Ta3Ru8Sn5 in C2/m
functional: r2SCAN
volume: 16.3 Å3/atom

HfTaC2 in I41/amd
functional: r2SCAN
modulus of rigidity: 220 GPa
Young's modulus of elasticity: 528 GPa
expt.: HfTaC2 (alloy, Fm-3m): Young's modulus 559.3 GPa

Ti5NbN4 in Pmmm, (1 2 0) slab
functional: r2SCAN
specific surface energy: 2.18 J m⁻²

La2NF in I41/amd
functional: r2SCAN
enthalpy of formation: -2.19 eV/atom

Mo3OS5 in Cm
functional: HSE06
theoretical VBM–CBM gap: 1.49 eV

CdZnSeS in P3m1
functional: r2SCAN
bulk modulus K: 62 GPa

Ti3AlB4N2 in P63/mmc, (10-14) surface
functional: r2SCAN
work function: 4.04 eV

Na2LiAs in P63/mmc
functional: HSE06
enthalpy of formation: -0.58 eV/atom